Crystal; Space group; System; Theory; Remark; Result; expt.
cubic CaCoH3; No. 221; -; DFT-r2SCAN; -; bulk modulus K 92 GPa; -
monoclinic Cl5Ga3O; No. 14; (11-1) slab; r2SCAN+rVV10; -; surface energy γ 0.14 J/m²; -
trigonal PoTe2; No. 164; -; optB86b-vdW; -; average volume per atom 34.4 Å^3/atom; -
cubic Au3Bi2La3Sb2; No. 199; temperature: 900, bands: hse06, carriers: holes, doping: 19; phonons at Γ and the response to a field (r2SCAN); -; "zero-frequency dielectric constant ε(0) given to AMSET 32.0; effective energy of the polar optical phonons 12 meV"; -
rhombohedral Al2Ca3Ge2O12Sr; No. 160; -; r2SCAN+rVV10; -; "site magnetic moment (max.) 0.05 μB; magnetisation μ_0M 0.03 T; absolute DOS spin polarization at E_F 4 %"; -
orthorhombic CuSbSe; No. 60; -; r2SCAN+rVV10; -; formation energy from the elements -0.13 eV atom⁻¹; -
orthorhombic CrO2; No. 60; -; a learned potential, Reuss's bound at 300 K, on a structure that the potential relaxed and DFT didn't; -; Reuss bulk modulus at room temperature from a machine-learning interatomic potential 232.0 GPa; CrO2 (P42/mnm): bulk modulus = 235 GPa (powder, high-pressure X-ray diffraction)
HgBe3F6; Cm; -; r2SCAN+rVV10; -; formation energy from the elements -3.12 eV atom⁻¹; -
rhombohedral Fe16MnSi8Ti7; No. 160; (11-20) slab; DFT-r2SCAN; -; surface energy γ 2.59 J/m²; -
hexagonal Al9Co2Yb; No. 191; -; DFT-r2SCAN; -; "modulus of rigidity (G) 62 GPa; elastic modulus 152 GPa"; -
trigonal Pt2S6Sn; No. 164; -; TASK; -; calculated bandgap 1.07 eV; -
orthorhombic GdMoO6Ti; No. 33; -; r2SCAN+U; the magnetic order is undecided; magnetization M 0.00 μB/atom; -
Mn3GeAs4; I-42m; -; DFT-r2SCAN; -; calculated bandgap 0.00 eV; -
Ag2CdSiTe4; I-42m; temperature: 300, bands: hse06, carriers: holes, doping: 19; AMSET without the carriers' screening of phonons (r2SCAN's bands fitted to HSE06's, with spin-orbit coupling); -; "hole mobility at room temperature (AMSET) 116 cm²/(V s); hole drift mobility along the second-best axis at room temperature from AMSET 127 cm²/(V s); ratio of POP to total scattering rate for holes in the pristine crystal at room temperature 96 %; inverse hole lifetime due to polar phonons in the impurity-free crystal at room temperature 31.9 per ps; μ_h (p = 10¹⁹ cm⁻³, 300 K, AMSET) 64 cm²/(V s); electrical conductivity σ computed with AMSET for 10¹⁹ cm⁻³ hole doping at room temperature 102 S/cm"; -
tetragonal Al3Re4Ru; No. 123; -; DFT-PBEsol; -; formation energy from the elements -0.34 eV atom⁻¹; -
NaTl2AgMo9Se11; Cc; -; DFT-HSE06; -; formation energy from the elements -0.63 eV atom⁻¹; -
Hg2GaCl5; Cmme; -; r2SCAN+rVV10; -; magnetization M 0.00 μB/atom; -
rhombohedral As2Br2Zn; No. 166; -; rev-vdW-DF2; -; formation energy from the elements -0.47 eV atom⁻¹; -
Fe2Ni; P-3m1; (12-31) surface; DFT-r2SCAN; -; surface energy γ 2.40 J/m²; -
monoclinic In3N5SnZn; No. 4; gap: G0W0, wavelength: 193, period: 100, width: 30, height: 150; r2SCAN+rVV10 with the gap of G0W0@r2SCAN, with independent particles; -; "refractive index n of the film at 193 nm 2.14; optical constant k of the film at 193 nm 1.14"; -
monoclinic Cu2S3SiTeZn; No. 8; (010) slab; DFT-r2SCAN; -; surface energy γ 0.48 J/m²; -
orthorhombic AsCuSe2; No. 62; -; HSE06 with spin-orbit coupling; -; calculated bandgap 0.88 eV; -
rhombohedral Ag6Hg2Nb6O24TiZr; No. 146; -; r2SCANh; -; formation energy from the elements -2.11 eV atom⁻¹; -
K5Na2Mg7H8F13; P-4m2; carriers: holes; HSE06 with spin-orbit coupling where it matters, averaged at 300 K, over all directions; -; avg. m_h* at the HSE06 level 1.14 mₑ; -
In2WO4; P-3m1; -; DFT-HSE06; -; average volume per atom 20.4 Å^3/atom; -
orthorhombic Nb2Si5V4; No. 72; -; DFT-r2SCAN; -; average volume per atom 13.6 Å^3/atom; -
monoclinic Bi2O3; No. 15; -; r2SCANh; -; magnetization M 0.00 μB/atom; -
rhombohedral Nb3O6Y; No. 155; -; DFT-r2SCAN; -; clamped-ion permittivity ε_∞ computed with the r2SCAN functional 8.24; -
rhombohedral B3BiC3LuPtSc; No. 146; (10-17) slab; DFT-r2SCAN; -; surface energy γ 1.40 J/m²; -
triclinic B6O18SiSr3Ti2; No. 2; -; DFT-r2SCAN; -; average volume per atom 10.9 Å^3/atom; -
triclinic Cs5Se6V2; No. 1; -; DFT-r2SCAN; -; average volume per atom 42.4 Å^3/atom; -
LiGa2AlTe3; P2/c; -; r2SCAN+rVV10; -; calculated Kane energy E_P of the lowest direct interband transition 0.59 eV; -